According to PBEsol, BaLa3As3S (P-6m2) has a mh* (harmonic average over directions) of 0.354 m₀.
According to MEAM (force field), CoCu (R-3m) has an atomic volume of 11.6 A^3/atom.
According to PBE, Ba2SrSn3O9 (Cmmm) has a computed direct gap Eg,dir of 1.211 eV.
Experimentally, InN (F-43m) has a highest zone-centre phonon of 457 cm⁻¹ (film, Raman scattering). According to PBEsol, wurtzite InN (P63mc) (+1% biaxial strain in the (0001) plane) (remark: without LO-TO splitting) has a top zone-centre optical mode of 550 1/cm.
At the PBE level, a freestanding sheet of Mo3Se2S4 shows a computed energy gap of 1.58 eV.
In experiments on TiO2 (P42/mnm), the volume is 10.40 Å³/atom (diffraction). According to SevenNet-0 (machine-learned potential), rutile TiO2 (P42/mnm) has an atomic volume of 10.7 A^3/atom.
In experiments on Bi2S3 (Pnma), the bulk modulus is 36.6 GPa (pressure-volume equation of state). At the PBE+D3(BJ) level, Bi2S3 (R-3m) (on the lattice of Bi2Se3) shows a bulk modulus B of 13 GPa.
According to HSE06, a sheet of HfSe2 (+1% biaxial strain in its plane) has an E_vac − E_CBM of 4.73 eV.
As measured, Li (Im-3m) has a volume of 21.61 Å³/atom (293 K, diffraction). At the AM05 level, Li (Im-3m) shows an atomic volume of 20.6 A^3/atom.
As measured, Na3SbS4 (I-43m) has a = 7.191 Å (cubic). According to PBEsol, Na3SbS4 (I-43m) has a volumetric mass density of 2.958 g/cc, a mean nearest-neighbor separation of 2.566 angstrom, a unit cell dimension a of 7.101 angstrom and a Sb-site bond length averaged over the 4 nearest neighbours of 2.357 angstrom.
According to PBE, Zr3CN (R3c) (+2% biaxial strain parallel to (10-10)) has a lattice parameter c of 16.27 angstrom, a volumetric mass density of 6.487 g/cc, a mean nearest-neighbor separation of 2.296 angstrom, a d_min(C–first shell) of 2.311 angstrom, a longest center-to-vertex distance in the C coordination polyhedron of 2.381 angstrom and a strain perpendicular to the (10-10) plane of -1.653 %.
At the PBE+U level, Mn2OF3 (Imma) shows a max. atomic spin moment ms of 4.590 μB.
In the lab, BaAu5 (P6/mmm) shows a volume of 21.23 Å³/atom (diffraction). At the PBEsol level, BaAu5 (P6/mmm) shows an atomic volume of 21.3 A^3/atom.
At the AM05 level, Sr2BiNbO6 (Amm2) (remark: doubtful) shows a mh* (harmonic average over directions) of 2.181 m₀.
At the LDA level, AlBNAs (P-6m2) (+0.5% biaxial strain in the (0001) plane) shows an atomic volume of 15.2 A^3/atom.
According to HSE06@PBE, CuAu-ordered Ga0.5Al0.5As (P-4m2) has a computed direct gap Eg,dir of 1.969 eV.
Measurements on GaAs (F-43m) find a volume of 22.59 Å³/atom (diffraction). At the PBEsol level, gallium(III) arsenide (GaAs) (P63/mmc) shows an atomic volume of 19.3 A^3/atom.
According to LDA, TiTaSi2 (Pmmm) has a volumetric mass density of 8.117 g/cc, a mean nearest-neighbor separation of 2.565 angstrom, a unit cell dimension a of 3.516 angstrom, a b lattice parameter of 3.737 angstrom, a lattice parameter c of 4.438 angstrom and a Ta-site bond length averaged over the 12 nearest neighbours of 2.766 angstrom.
According to PBEsol, SrCaHfSnO6 (F-43m) has an effective mass of electrons of 0.35 m₀.
According to rigid-ion Morse (force field), MgZnO2 (R3m) (-1% biaxial strain in the (10-10) plane) has an E(ε) − E(0) of 1.196 meV atom⁻¹ and a direction-averaged in-plane stress σip (positive for tension) of -1.615 GPa.
According to vdW-DF-cx, HfTi5C3N3 (Cm) (+3.6% biaxial strain in the (100) plane) has a D(E) averaged from about 0.4 eV below to about 0.4 eV above EF of 0.323 states/eV per atom.
Measurements on KTaO3 (Pm-3m) find a band gap of 3.5 eV (n-type). According to PBE0@PBE, cubic KTO ((001)-plane biaxial strain: +1.6%, cell clamped out of plane) has a computed energy gap of 4.48 eV.
According to PBE0, Pb2SnHfO6 (P4/mmm) has a computed direct gap Eg,dir of 4.330 eV.
Measurements on NdFeO3 (Pnma) at ambient pressure find a volume of 11.82 Å³/atom (293 K, diffraction). According to PBEsol, neodymium orthoferrite (NdFeO3) (Pm-3m) (under 10 GPa) (remark: not the ground state) has an atomic volume of 10.2 A^3/atom.
According to PBEsol, IrCoNiAl3 (P4mm) (in the IrPtNiAl3 lattice) (remark: doubtful) has a c-axis Drude plasma frequency of 4.990 eV.
According to LDA, Sc2Al2C2Si (R3m) (remark: doubtful: it includes the strain energy of another functional's geometry) has a formation energy from the elements of 0.13 eV per atom.
At the PBEsol level, BaSrHf2O6 (P4/mmm) (-1.5% biaxial strain in the (001) plane) shows a unit cell dimension a of 4.063 angstrom, a lattice parameter c of 8.308 angstrom, a volumetric mass density of 8.207 g/cc, a mean nearest-neighbor separation of 2.208 angstrom, a d_min(O–first shell) of 2.032 angstrom and a longest center-to-vertex distance in the O coordination polyhedron of 2.106 angstrom.
At the PBE level, LaSc2AlN4 (P2/m) (in the YSc2AlN4 lattice) shows a bulk modulus B of 233 GPa.
At the PBE+D3 level, As4O3S3 (C2) shows an effective mass of electrons of 0.61 m₀.
According to GFN1-xTB (tight binding), NbSi5C3Ge3 (P3m1) (+1.2% biaxial strain parallel to (0001)) has a D(E) averaged from about 0.4 eV below to about 0.4 eV above EF of 0.528 states/eV per atom, an E(ε) − E(0) of 2.096 meV atom⁻¹ and a direction-averaged in-plane stress σip (positive for tension) of 1.712 GPa.
According to PBE, Sc4AlGaN6 (C2/m) (+2.4% biaxial strain parallel to (001)) has an atomic volume of 11.2 A^3/atom.
At the PBE level, GeBiSb3Te7 (P3m1) (remark: doubtful: the gap is so narrow that the bands may be inverted) shows a mh* (harmonic average over directions) of 0.035 m₀.